First-principles data

Hf2N4TiV (space group Cmmm, no. 65), +1% (001) biaxial strain | PBEsol | net spin moment 0.11 μB per atom
Co2CsNbO6 (space group Pmn21, no. 31) | PBE+U | a-axis lattice constant 8.768 Å | b 4.137 Å | c lattice constant 10.18 Å
Mg2O6TiZr (space group P4/mmm, no. 123) | PBE | atomic volume 12.6 Å3/atom
Nb3SeI7 (space group P63mc), at 2 GPa | optB88-vdW | calculated band gap Eg 0.52 eV
fluorite-type Al2Cu, at a pressure of 10 GPa | PBE+D3 | lowest zone-center optical phonon frequency (negative if imaginary) 309.5 1/cm
AlNi3 (space group Fm-3m, no. 225) | PBEsol | mean Fermi velocity ⟨vF⟩ 2.952 10⁵ m/s
Co3In2Te2 (space group R-3m, no. 166) | PBEsol | ΔHf 0.03 eV/atom
CdHgS4Zn2 (space group P3m1, no. 156), +2% biaxial (0001) strain at constant perpendicular cell length | HSE06@PBE | calculated band gap Eg 1.60 eV
monoclinic Ge2In2O7, +5.4% shear deformation between [100] and [010] | PBEsol | orientationally averaged effective hole mass (harmonic average) 1.184 m₀ | energy relative to the unstrained structure 5.720 meV per atom | shearing stress (τ) 2.598 GPa
8H-SZn (space group P63mc, no. 186), -2% (0001) biaxial strain | HSE06@PBE | calculated band gap Eg 3.22 eV; vs measured: unstrained SZn (8H, P63mc): band gap 3.83 eV
Ba3O9SrTa2 (space group P63/mmc, no. 194), -2.4% (10-10) biaxial strain | SCAN | me* 1.15 m₀
Ga2Al2B3As7 (space group I-4m2), at 2.5 GPa | PBEsol | a-axis lattice constant 3.664 Å | c lattice constant 37.78 Å | ρ_calc 4.912 g/cm3 | mean nearest-neighbour distance 2.229 Å | minimum first-shell distance around Al 2.376 Å | maximum first-shell bond length around aluminum 2.396 Å
GaSn3 (space group Fm-3m, no. 225) | PBE | ρ_calc 6.847 g/cm3 | mean nearest-neighbour distance 3.225 Å | a-axis lattice constant 7.448 Å | ⟨d⟩ from the Sn site to its 8 NNs 3.225 Å
As3Sn5 (space group R3m, no. 160) | PET-OMAD-S (machine-learned potential) (remark: without LO-TO splitting) | highest phonon wavenumber at q = 0 (without LO–TO splitting) 175 1/cm
CoNiRuSi6 (space group Imm2, no. 44) | PET-OMat-S (machine-learned potential) | bulk modulus B0 163 GPa
As2B3InN2 (space group Imm2, no. 44) | r2SCAN+D3(BJ) | ρ_calc 4.288 g/cm3 | mean nearest-neighbour distance 1.775 Å | a-axis lattice constant 3.159 Å | b 14.44 Å | c lattice constant 5.521 Å | ⟨d⟩ from the In site to its 3 NNs 2.071 Å
AlSnZr4 (space group P-6m2, no. 187) | PET-OMAD-S (machine-learned potential) | G_VRH 50.74 GPa | VRH Young's modulus 131.1 GPa | elastic stiffness constant C11 180.2 GPa | elastic stiffness constant C12 95.99 GPa | elastic stiffness constant C13 44.86 GPa | elastic stiffness constant C33 213.8 GPa
GeI4Mg, sheet | PW91 | calculated band gap Eg 2.46 eV
AlGa3N3P (space group P3m1, no. 156), +2.25% shear deformation between [0001] and [1-100] | SCAN | near-Fermi-level density of states (DOS, window half-width ≈ 0.2 eV) 0.054 states/eV per atom
Ge8SSe3Te4 (space group Pm, no. 6), +2.4% [010] uniaxial strain | rev-vdW-DF2 | calculated smallest direct gap 0.445 eV
BC8 Sn | GFN1-xTB (tight binding) | structural energy difference relative to the P63/mmc form 23.37 meV per atom
SrAg2Si2 (space group I4/mmm), at 3 GPa | PBE | volume change -3.747 %
HfO4Zr (space group P21/c, no. 14), -0.75% [001] uniaxial strain | MACE-MPA-0+D3(BJ) (machine-learned potential) (remark: without LO-TO splitting) | highest phonon wavenumber at q = 0 (without LO–TO splitting) 755 1/cm
high quartz (O2Si), -1% (0001) biaxial strain | PBE0@PBE | calculated smallest direct gap 8.359 eV; vs measured: unstrained O2Si (P42/mnm): optical gap 8.75 eV (single crystal, 290 K, optical absorption threshold)